Calculated properties

crystal, space group, theory, remark, result, experiment
Nb1 Ta1, Fd-3m, BEEF-vdW, -, elastic tensor component C44 49.02 GPa; Poisson's ratio (Voigt–Reuss–Hill average) 0.370; polycrystalline longitudinal sound velocity 4.504 km/s; polycrystalline transverse sound velocity 2.046 km/s; θD^el 260.7 K, "Nb1 Ta1 (alloy, Im-3m): Debye temperature 260 K (calorimetric, low-temperature specific heat)"
CaScCu2Al2, P-3m1, SevenNet-0 (machine-learned potential), -, elastic tensor component C44 18.95 GPa; Poisson's ratio (Voigt–Reuss–Hill average) 0.321; polycrystalline longitudinal sound velocity 4.919 km/s; polycrystalline transverse sound velocity 2.528 km/s; θD^el 315.3 K, -
Ni3In2Ge, P6/mmm, SevenNet-0 (machine-learned potential), -, elastic tensor component C44 24.22 GPa; Poisson's ratio (Voigt–Reuss–Hill average) 0.389; polycrystalline longitudinal sound velocity 4.472 km/s; polycrystalline transverse sound velocity 1.907 km/s; θD^el 252.1 K, -
Cd1 Pb4 S5, I4, MACE-MPA-0 (machine-learned potential), -, elastic tensor component C44 12.66 GPa; Poisson's ratio (Voigt–Reuss–Hill average) 0.317; polycrystalline longitudinal sound velocity 2.967 km/s; polycrystalline transverse sound velocity 1.536 km/s; θD^el 172.3 K, -
Al3 Cu1 Ti4, P4/mmm, MACE-MPA-0 (machine-learned potential), -, elastic tensor component C44 101.6 GPa; Poisson's ratio (Voigt–Reuss–Hill average) 0.288; polycrystalline longitudinal sound velocity 6.822 km/s; polycrystalline transverse sound velocity 3.721 km/s; θD^el 493.3 K, -
Al2 Ge1 Mn2, P-3m1, HSE, doubtful, elastic tensor component C44 33.89 GPa; Poisson's ratio (Voigt–Reuss–Hill average) 0.272; polycrystalline longitudinal sound velocity 4.187 km/s; polycrystalline transverse sound velocity 2.343 km/s; θD^el 300.6 K, -
Li1 N1 Te1 Th1, R-3m, PET-MAD-S 1.6 (machine-learned potential), -, elastic tensor component C44 36.00 GPa; Poisson's ratio (Voigt–Reuss–Hill average) 0.257; polycrystalline longitudinal sound velocity 3.856 km/s; polycrystalline transverse sound velocity 2.205 km/s; θD^el 262.6 K, -
YSc2InN4, P4mm, PET-OMAD-S+D3(BJ) (machine-learned potential), -, elastic tensor component C44 118.1 GPa; Poisson's ratio (Voigt–Reuss–Hill average) 0.227; polycrystalline longitudinal sound velocity 7.767 km/s; polycrystalline transverse sound velocity 4.617 km/s; θD^el 663.6 K, -
TaVPt2Al2, P-4m2, DFT-LDA, -, elastic tensor component C44 88.33 GPa; Poisson's ratio (Voigt–Reuss–Hill average) 0.321; polycrystalline longitudinal sound velocity 5.097 km/s; polycrystalline transverse sound velocity 2.619 km/s; θD^el 339.7 K, -
Pb1 S5 Sn4, R-3m, GGA-PBEsol, -, elastic tensor component C44 52.56 GPa; Poisson's ratio (Voigt–Reuss–Hill average) 0.268; polycrystalline longitudinal sound velocity 4.264 km/s; polycrystalline transverse sound velocity 2.399 km/s; θD^el 275.3 K, -
Pb8S3SeTe4, R-3m, PET-OMat-S (machine-learned potential), -, elastic tensor component C44 34.65 GPa; Poisson's ratio (Voigt–Reuss–Hill average) 0.276; polycrystalline longitudinal sound velocity 2.997 km/s; polycrystalline transverse sound velocity 1.667 km/s; θD^el 175.1 K, -
Cs2Li2SeTe, P4mm, PET-MAD-S 1.6 (machine-learned potential), -, elastic tensor component C44 9.19 GPa; Poisson's ratio (Voigt–Reuss–Hill average) 0.249; polycrystalline longitudinal sound velocity 2.845 km/s; polycrystalline transverse sound velocity 1.644 km/s; θD^el 171.4 K, -
CoIr7, Fm-3m, HSE, -, elastic tensor component C44 267.7 GPa; highest spin moment of any atom 2.428 Bohr magnetons; Poisson's ratio (Voigt–Reuss–Hill average) 0.238; polycrystalline longitudinal sound velocity 5.548 km/s; polycrystalline transverse sound velocity 3.252 km/s; θD^el 446.9 K, -
S2 Sc3, R-3m, PET-OMat-S (machine-learned potential), -, elastic tensor component C44 50.03 GPa; Poisson's ratio (Voigt–Reuss–Hill average) 0.274; polycrystalline longitudinal sound velocity 6.480 km/s; polycrystalline transverse sound velocity 3.619 km/s; θD^el 444.5 K, -
Bi2 Cd2 K1 Na1, P4mm, HSE, -, elastic tensor component C44 7.31 GPa; Poisson's ratio (Voigt–Reuss–Hill average) 0.282; polycrystalline longitudinal sound velocity 2.313 km/s; polycrystalline transverse sound velocity 1.274 km/s; θD^el 132.8 K, -
Ni1 Ta2 W1, P4/mmm, SevenNet-l3i5 (machine-learned potential), -, elastic tensor component C44 65.15 GPa; Poisson's ratio (Voigt–Reuss–Hill average) 0.393; polycrystalline longitudinal sound velocity 4.332 km/s; polycrystalline transverse sound velocity 1.819 km/s; θD^el 242.9 K, -
RuPdZnGa, F-43m, GGA-PBEsol, -, "elastic tensor component C44 105.7 GPa; isotropically averaged Drude plasma energy 5.478 eV; bulk resistivity × MFP, directional mean 11.78 10⁻¹⁶ Ω m²; Poisson's ratio (Voigt–Reuss–Hill average) 0.310; polycrystalline longitudinal sound velocity 5.452 km/s; polycrystalline transverse sound velocity 2.861 km/s", -
CaLu2Au3, P4/mmm, PET-MAD-S 1.6 (machine-learned potential), -, elastic tensor component C44 29.53 GPa; Poisson's ratio (Voigt–Reuss–Hill average) 0.317; polycrystalline longitudinal sound velocity 3.008 km/s; polycrystalline transverse sound velocity 1.558 km/s; θD^el 184.8 K, -
Mg4SnTe5, I4/mmm, MACE-MPA-0 (machine-learned potential), -, elastic tensor component C44 20.87 GPa; Poisson's ratio (Voigt–Reuss–Hill average) 0.250; polycrystalline longitudinal sound velocity 3.742 km/s; polycrystalline transverse sound velocity 2.160 km/s; θD^el 234.9 K, -
P2 Pt1 Y1, I-4m2, SevenNet-0 (machine-learned potential), -, elastic tensor component C44 16.82 GPa; Poisson's ratio (Voigt–Reuss–Hill average) 0.408; polycrystalline longitudinal sound velocity 4.467 km/s; polycrystalline transverse sound velocity 1.763 km/s; θD^el 222.9 K, -
Mg1 Sc2 Zn1, Fm-3m, GGA-PBEsol, -, "elastic tensor component C44 63.02 GPa; isotropically averaged Drude plasma energy 2.973 eV; bulk resistivity × MFP, directional mean 15.16 10⁻¹⁶ Ω m²; Poisson's ratio (Voigt–Reuss–Hill average) 0.251; polycrystalline longitudinal sound velocity 5.561 km/s; polycrystalline transverse sound velocity 3.208 km/s", -
C2 Mo1 Ta1, R3m, SevenNet-0 (machine-learned potential), -, elastic tensor component C44 84.89 GPa; Poisson's ratio (Voigt–Reuss–Hill average) 0.371; polycrystalline longitudinal sound velocity 6.261 km/s; polycrystalline transverse sound velocity 2.837 km/s; θD^el 426.8 K, -
Al1 Au2 Ta1, P6_3/mmc, EAM (force field), doubtful: it relaxed to a cell whose proportions differ from the given one's by over 8%, elastic tensor component C44 13.16 GPa; Poisson's ratio (Voigt–Reuss–Hill average) 0.405; polycrystalline longitudinal sound velocity 3.203 km/s; polycrystalline transverse sound velocity 1.279 km/s; θD^el 161.8 K, -
Fe1 Ge1 N2, P6_3/mmc, PET-OMat-S (machine-learned potential), -, elastic tensor component C44 134.1 GPa; Poisson's ratio (Voigt–Reuss–Hill average) 0.222; polycrystalline longitudinal sound velocity 6.966 km/s; polycrystalline transverse sound velocity 4.164 km/s; θD^el 629.0 K, -